crystal, symmetry, system, measured, functional, remark, result
tetragonal barium tungstate, -, Nb on the W site, -, r²SCAN with HSE06 band edges, -, emission linewidth at 300 K for electron capture by the 0 charge state 0.63 eV
LaCO, C2/m, missing O atom, -, r²SCAN with HSE06 band edges, further charges may be stable, "ZPL energy for hole capture by the +1 charge state 2.99 eV; reorganization energy for hole capture by the q = +1 defect 0.81 eV; average phonon energy for hole capture in charge state +1 37 meV; Huang–Rhys factor S (lower bound, hole capture, q = +1) 21.7; classical nonradiative hole-trapping barrier (defect charge +1 before capture) 1.47 eV; peak emission energy E_em for hole capture at charge +1 (if radiative) 2.18 eV"
ZnNi₂O₄ (zinc nickel oxide), I4₁/a, "(110) facet, Zn-terminated, with O beneath", -, r²SCAN, -, E_vac − E_F 4.52 eV
alpha-Al2O3, R-3c, Cl on O's site next to N on O's site, -, r²SCAN, -, binding energy (> 0 is attractive) for Cl_O⁺¹ + N_O⁺¹ → (Cl_O–N_O)⁺² -0.07 eV; binding energy (> 0 is attractive) for Cl_O⁺¹ + N_O⁰ → (Cl_O–N_O)⁺¹ 0.29 eV; binding energy (> 0 is attractive) for Cl_O⁺¹ + N_O⁻¹ → (Cl_O–N_O)⁰ 0.61 eV
V2Ru, I4/mmm, "(001) surface, ending in half a plane of Ru over V", -, r²SCAN, -, scalar surface stress ½ Tr f (positive if tensile) 3.7 N/m
BaSr₂GaO₄F, I4/mcm, "(100) facet, Sr-terminated, with 2 O beneath, from the bulk band edges", -, HSE, -, electron affinity (EA) -3.25 eV
anatase titanium dioxide, -, "v_Ti migration, -4 charge state", -, RPA+ on r²SCAN's orbitals, not checked against measurements, E_mig for a single NN jump of 3.05 Å 1.83 eV
wurtz-stannite Ag₂CdGeS₄, -, In on the Cd site, -, DD-RSH-CAM, further charges may be stable, charge-state transition level (+1/-1) referenced to the VBM 2.23 eV; charge-state transition level (+1/-1) under the CBM 0.04 eV
SrMg₂As₂ (strontium magnesium arsenide), P3̄m1, "(101̄2) facet, As-terminated, with Mg beneath", -, r²SCAN+rVV10, -, change in distance of the outermost As atoms from the slab midplane on relaxation -0.06 Å
SrVO₂(PO₄), P2₁/c, "(100) facet, O-terminated, with O and VP beneath, from the bulk band edges", -, r²SCAN, -, ionization potential (IP) 8.55 eV
monoclinic Cu₂SiS₃, -, "v_Cu migration, ion charge: 1, path: the easiest that leads in all three directions", -, r²SCAN on a learned potential's paths, -, activation energy for migration in all three dimensions 0.76 eV
β-molybdenum diboride, R3̄m, "neutral missing Mo atom, Mo-rich regime", -, r²SCAN, -, ΔE_f 2.98 eV
LaSi5, C2/m, "(100) surface, ending in Si over Si and Si", -, r²SCAN, -, E_vac − E_F 4.56 eV
intermetallic MgPd₂Cu, Fm3̄m, "(100) facet, terminated by a half layer of Pd, with MgCu beneath", -, r²SCAN, -, E_vac − E_F 4.01 eV
24R-silicon carbide, R3m, "As on the Si site, 3a site at x = 0, y = 0, z = 0.46, growth conditions giving the lowest defect formation energy", -, r²SCAN with HSE06 band edges, -, midgap formation energy 1.37 eV
LiClO4·3H2O, P63mc, "(11-20) surface, ending in half a plane of H over half a plane of H and O", -, r²SCAN+rVV10, -, offset of occupied surface levels above the VB edge 0.34 eV; bulk CBM minus lowest unoccupied surface-state energy 0.13 eV; scalar surface stress ½ Tr f (positive if tensile) 0.2 N/m
MgCuAs, P4/nmm, "O on As's site, in the growth that favours it most", -, r²SCAN with HSE06 band edges, -, "formation energy (charge -1, Fermi level at VBM) 2.34 eV"
scandium(III) sulfide (Sc₂S₃), C2/m, "H at an interstitial site, at the defect's most favorable μ limit", -, r²SCAN with HSE06 band edges, further charges may be stable, midgap formation energy 0.86 eV
AgIn₂SbTe₂, Cmc2₁, missing Te atom, -, r²SCAN+rVV10 with HSE06 band edges, -, number of unpaired electrons (q = 0) 0.00; number of unpaired electrons (q = -1) 1; number of unpaired electrons (q = -2) 0.00
gallium(III) sulfide (Ga₂S₃), Imm2, "Ga on the S site, Wyckoff 4d, x = 0, y = 0.33, z = 0.24", -, r²SCAN with HSE06 band edges, further charges may be stable, "ZPL energy for hole capture by the 0 charge state 1.40 eV; reorganization energy for hole capture by the q = 0 defect 0.55 eV; average phonon energy for hole capture in charge state 0 24 meV; Huang–Rhys factor S (lower bound, hole capture, q = 0) 22.6; classical nonradiative hole-trapping barrier (defect charge 0 before capture) 0.33 eV; peak emission energy E_em for hole capture at charge 0 (if radiative) 0.85 eV"
BaTi2O5, Pnma, "interstitial O, in the growth that favours it most", -, r²SCAN with HSE06 band edges, -, midgap formation energy 1.96 eV
MgWO₃(TeO₃), R3, -, -, r²SCAN+rVV10, -, distance to the convex hull 114 meV/atom; atomization energy per atom 5.37 eV atom⁻¹; calculated density 5.76 g/cm3; formation energy with SOC -2.044 eV atom⁻¹
intermetallic CePt₄In, F4̄3m, "(111) facet, terminated by 3 Pt, with In beneath", -, r²SCAN, -, E_vac − E_F 4.64 eV
Zr2Se, Pnnm, -, volume = 19.98 Å³/atom (diffraction), r²SCAN, -, mean atomic volume 20.3 Å³ per atom